- Bi2O6Sr in P-31m, No. 162: the Bethe-Salpeter equation for an X-ray absorption spectrum (on r2SCAN's bands) σ_abs at the first O K-edge XAS peak (BSE) 2.59 Mb
- AsHgP in Pna21, No. 33, temperature: 600, bands: hse06, carriers: holes, doping: 19: r2SCAN's bands fitted to HSE06's (with spin-orbit coupling) E_g of the adopted band structure in HSE06 with spin-orbit interaction 1.24 eV
- N12Sc7Ti4 in P-1, No. 2: DFT (r2SCAN) heat of formation -1.98 eV atom⁻¹
- V2O5 in P4/n: r2SCAN+U calculated smallest valence-to-conduction band separation at the same k-point 1.63 eV [expt.: V2O5 (Pmmn): smallest direct gap = 2.3 eV (powder, diffuse reflectance)]
- orthorhombic Gd2O5Ti: DFT (r2SCAN) (remark: without scattering by spins) κ_ph,a (300 K, r2SCAN BTE) 5.25 W/(m K), phonon thermal conductivity along b at room temperature from r²SCAN Boltzmann transport calculations 9.37 W/(m K), κ_L along c at room temperature (r2SCAN-BTE) 5.51 W/(m K), lattice contribution to the thermal conductivity at room temperature (directional average, single isotope per element, r2SCAN + BTE) 6.76 W/(m K), r2SCAN Boltzmann-transport lattice thermal conductivity κ_l along the best-conducting direction at room temperature 9.37 W/(m K)
- Pb3Cd2O8 in P63mc: DFT (r2SCAN) volume 14.9 Å3/atom
- Ba3Ni2 in P-6m2: DFT (r2SCAN) shear modulus 7 GPa, elastic modulus 19 GPa
- Pb12Bi2Se15 in R-3m, (0001) surface: r2SCAN+rVV10 γ_surf 0.15 J/m^2
- NaCuO2 in C2/m: hybrid DFT (HSE06) calculated smallest valence-to-conduction band separation at the same k-point 2.86 eV
- lithia in P42/mnm, No. 136: DFT (r2SCAN) volume 9.3 Å3/atom [expt.: Li2O (Fm-3m): volume = 8.19 Å³/atom (diffraction)]
- BNb2Sn in P63/mmc, No. 194: DFT (PBEsol) electron-phonon resistivity at 300 K 18.7 uOhm cm
- B2Be2O5 in Imm2, No. 44: HSEsol heat of formation -2.65 eV atom⁻¹